Simulation summary

- beta-GaCo, pressurized to 20 GPa: hybrid DFT (HSE06) V/N 10.5 Å3/atom; vs expt.: GaCo (Pm-3m) at ambient pressure: volume = 11.98 Å³/atom (diffraction)
- Cr$_2$V$_5$Ti (I4/mmm): DFT (r2SCAN) (remark: doubtful: a missing or small moment may come from starting with too little spin, or none) V/N 13.1 Å3/atom
- CdCu$_7$ (Fm$\bar{3}$m), +0.75% strain applied along the [001] axis: GFN1-xTB (tight binding) V/N 14.5 Å3/atom
- Ni$_2$Pd$_2$CoFe$_5$ (P4/mmm), under biaxial strain of +2% in the (001) plane: hybrid DFT (HSE06) (remark: doubtful: it relaxed to a cell whose proportions differ from the given one's by over 8%) V/N 13.1 Å3/atom
- RhCoRu$_6$Sc$_8$ (Cmmm), +4.5% strain applied along the [010] axis: DFT (r2SCAN) V/N 16.6 Å3/atom
- NaCl-type CsF: DFT (r2SCAN) V/N 27.2 Å3/atom; vs expt.: volume = 27.11 Å³/atom (diffraction)
- Al$_2$Mg$_3$P$_4$ (C2/c), pressurized to 3 GPa: SevenNet-0 (machine-learned potential) V/N 19.2 Å3/atom
- Al$_2$NiSc (Cmcm), +1.2% strain applied along the [100] axis: PET-OMAD-S (machine-learned potential) V/N 15.6 Å3/atom
- MgCd5Se3Te3 (Pm): hybrid DFT (HSE06) V/N 31.6 Å3/atom
- Pb$_4$Cu$_2$VZr (P4mm): SOGGA V/N 20.3 Å3/atom
- VNO2F6 (C2/m): r²SCAN+D3(BJ) (remark: doubtful) V/N 12.2 Å3/atom
- Bi$_3$Pd$_4$Fr$_8$Sb (Imm2): DFT (r2SCAN) V/N 45.0 Å3/atom